Computed values

Al₂NP [No. 156]
functional: PBEsol+D3(BJ)
remark: doubtful: it includes the strain energy of another functional's geometry
heat of formation: -0.7 eV atom⁻¹

ordered CdTe₀.₂₅Se₀.₇₅ [No. 186]
functional: PET-OMat-S (machine-learned potential)
formation energy referenced to the P63mc phases of CdTe and CdSe: 6.555 meV/atom

t-HfO₂, Si_Hf defect, sublattice concentration 1/8
functional: GGA-PBEsol
length of lattice vector a: 3.551 Å
length of lattice vector c: 5.021 Å
doped-site bond distance d_avg, averaged over the 4 nearest neighbours: 1.703 Å
atomic volume change ΔΩ/Ω0: -2.208 %

Sn4As3P [Pm-3m], Al substituting for Sn (next to 6 As), 1 in 16
functional: revPBE
density of states within about 0.4 eV of the Fermi energy: 0.350 states/eV per atom

tetragonal MgF₂
functional: LDA
mean atomic volume: 10 Å³/atom
experiment: volume = 10.88 Å³/atom (diffraction)

TiV₂MoO₈ [No. 2]
functional: BLYP
density of states within about 0.4 eV of the Fermi energy: 0.529 states/eV per atom
degree of spin polarisation around EF: 50.65 %
largest local spin magnetic moment μ_spin: 1.242 μ_B

NaLaZr₂O₆ [No. 44]
functional: GGA-PBEsol
mean atomic volume: 13 Å³/atom

ordered In₀.₅Al₀.₅Sb [No. 115], neutral V_Sb defect, 32-atom supercell at +1% equibiaxial strain parallel to (001), pure elements as reservoirs
functional: GGA-PBEsol
remark: doubtful
formation energy E_f: 2.7 eV